{"compound": "MgGaAlO4", "space_group": "R3m, rhombohedral", "system": "Si_Al defect, 1 in 4", "method": "r²SCAN+rVV10", "theoretical widest DOS gap near the Fermi level EF [eV]": 1.793, "theoretical energy separation between the highest filled and lowest empty states [eV]": 0.000}
{"compound": "Tl6Al2Ga4S3Se9", "space_group": "Cm", "method": "PBE+D4", "remark": "doubtful: it includes the strain energy of another functional's geometry", "ΔEf [eV/atom]": -0.34}
{"compound": "GaInSc2N4", "space_group": "Pmm2, orthorhombic", "method": "LDA", "theoretical band gap [eV]": 1.52}
{"compound": "chromium disilicide", "space_group": "I4/mmm, tetragonal", "system": "H_i^{0} defect, 27-atom cell, Cr-rich", "method": "r²SCAN", "remark": "doubtful: it includes the strain energy of another functional's geometry", "formation enthalpy [eV]": 1.40}
{"compound": "rutile titania", "space_group": "P42/mnm, tetragonal", "method": "PBE", "lattice parameter a [angstrom]": 4.643, "lattice constant c [angstrom]": 2.964, "experimental value": "a = 4.593, c = 2.961 Å (rutile)"}
{"compound": "(110) lanthanum monoxide surface", "space_group": "Fm-3m, cubic", "system": "7.2 Å film", "method": "PBEsol", "average nearest-neighbor distance ⟨dNN⟩ [angstrom]": 2.435, "distance between the top and bottom atomic planes of the slab [angstrom]": 5.390, "minimum interatomic distance [angstrom]": 2.406}
{"compound": "hexagonal cadmium sulphide", "method": "r²SCAN", "theoretical band gap [eV]": 1.62, "experimental value": "band gap 2.42 eV"}
{"compound": "(11-20) HgSrBaAs2 surface", "space_group": "P3m1, trigonal", "system": "4.6 Å film", "method": "PBEsol", "theoretical minimum vertical band gap [eV]": 0.743}
{"compound": "(110) niobium iron antimonide half-Heusler surface", "system": "8.4 Å film", "method": "r²SCAN+rVV10", "remark": "doubtful", "E_surf [J/m^2]": 2.36}
{"compound": "Li3InGa", "space_group": "R3m", "system": "(11-20) surface, 4.6 Å film", "method": "PBEsol", "remark": "doubtful", "electronic density of states near the Fermi level (within about 0.2 eV) [states/eV per atom]": 0.368}
{"compound": "vanadium dioxide(B)", "method": "PBE", "volume [Å³/atom]": 11.4, "experimental value": "volume 11.42 Å³/atom (diffraction)"}
{"compound": "Sn2KRbO3", "space_group": "R-3m, rhombohedral", "method": "PBEsol", "remark": "doubtful: the cell and its end members may not have kept one structure", "mixing energy relative to K2Sn2O3 and Rb2Sn2O3 in the R-3m structure [meV/atom]": 3.662}
{"compound": "fluorite-type lutetium dihydride", "system": "Ti_Lu defect, 1 in 8", "method": "LDA", "electronic density of states near the Fermi level (within about 0.4 eV) [states/eV per atom]": 0.225}
{"compound": "MoW3Te8", "space_group": "P-6m2, hexagonal", "system": "Sb_W defect (site 2 of 2), 1 in 9", "method": "rev-vdW-DF2", "lattice parameter a [angstrom]": 3.592, "lattice constant c [angstrom]": 28.00, "avg. dopant–NN distance (6 neighbors) [angstrom]": 2.960, "volumetric strain based on volume per atom [%]": 2.438}
{"compound": "NiMoSi", "space_group": "F-43m, cubic", "method": "MACE-MPA-0 (machine-learned potential)", "volume [Å³/atom]": 14.6}
{"compound": "Mg2Cd2HgTe2Se3", "space_group": "P1", "method": "r²SCAN+D3(BJ)-ATM", "ΔEf [eV/atom]": -0.80}
{"compound": "SnGe2", "space_group": "P3m1, trigonal", "system": "Al_Ge defect (next to 4 Sn), 1 in 16", "method": "r²SCAN", "electronic density of states near the Fermi level (within about 0.4 eV) [states/eV per atom]": 0.126}
{"compound": "SnCa2P2Cl2", "space_group": "Pm, monoclinic", "method": "PBEsol", "GH [GPa]": 12.16, "Young's modulus E in the Hill approximation [GPa]": 32.41}
{"compound": "B2 CoFe", "space_group": "Pm-3m", "method": "WC", "electronic density of states near the Fermi level (within about 0.4 eV) [states/eV per atom]": 0.705, "spin polarisation of the electronic states near the Fermi level [%]": -54.14, "maximum site-projected spin moment [Bohr magnetons]": 2.802, "experimental value": "ordered moment 2.9 μB (for Fe)"}
{"compound": "titanium arsenide", "space_group": "P63/mmc, hexagonal", "method": "PBE", "ΔEf [eV/atom]": -0.93}
{"compound": "ZrHfC2", "space_group": "P4/mmm, tetragonal", "method": "SevenNet-l3i5 (machine-learned potential)", "incompressibility [GPa]": 233}
{"compound": "wurtzite zinc sulphide", "space_group": "P63mc, hexagonal", "system": "H_i^{0} defect, under -0.5% of biaxial strain in the (0001) plane, 36-atom cell", "method": "PBE", "largest host-atom relaxation distance [angstrom]": 0.531}
{"compound": "β-Zn2BaAs2", "space_group": "I4/mmm, tetragonal", "system": "V_As^{0} defect, 25-atom cell", "method": "PBE", "remark": "doubtful", "electronic density of states near the Fermi level (within about 0.4 eV) [states/eV per atom]": 0.157}
{"compound": "InGa3P3As", "space_group": "P1", "method": "PBEsol+D3(BJ)", "electron effective mass m* [m₀]": 0.07}
{"compound": "Sc2In2Al3GaO12", "space_group": "R3", "method": "revTPSS", "remark": "doubtful", "hole effective mass (harmonic mean over directions) [m₀]": 2.829}
{"compound": "Pt2S2SeTe", "space_group": "Pm, monoclinic", "system": "I_Te defect, 1 in 4", "method": "r²SCAN+rVV10", "electronic density of states near the Fermi level (within about 0.4 eV) [states/eV per atom]": 0.266}
{"compound": "(001) manganese(II) selenide surface", "space_group": "Fm-3m, cubic", "system": "10.2 Å film", "method": "PBE", "remark": "doubtful: it includes the strain energy of another functional's geometry", "E_surf [J/m^2]": 0.10}
{"compound": "CoPd2Ni", "space_group": "Pmm2", "system": "(110) surface, 8.5 Å film", "method": "MACE-MPA-0 (machine-learned potential)", "E_surf [J/m^2]": 1.52}
{"compound": "(001) NbPS surface", "space_group": "Immm, orthorhombic", "system": "6.0 Å film", "method": "LDA", "electronic density of states near the Fermi level (within about 0.2 eV) [states/eV per atom]": 0.504}
{"compound": "Pd2HgTe3", "space_group": "P-3m1", "method": "PBEsol", "electronic density of states near the Fermi level (within about 0.4 eV) [states/eV per atom]": 0.321}
{"compound": "(010) GeSnO4 surface", "space_group": "Cmmm, orthorhombic", "system": "6.6 Å film", "method": "PBE", "remark": "doubtful: it includes the strain energy of another functional's geometry", "E_surf [J/m^2]": 0.78}
{"compound": "tetrataenite (FeNi)", "method": "RPBE", "electronic density of states near the Fermi level (within about 0.4 eV) [states/eV per atom]": 0.693, "spin polarisation of the electronic states near the Fermi level [%]": -39.53, "maximum site-projected spin moment [Bohr magnetons]": 2.575, "experimental value": "Fe0.5Ni0.5 (alloy, Fm-3m): ordered moment 2.6 μB (for Fe, neutron diffraction and magnetometry)"}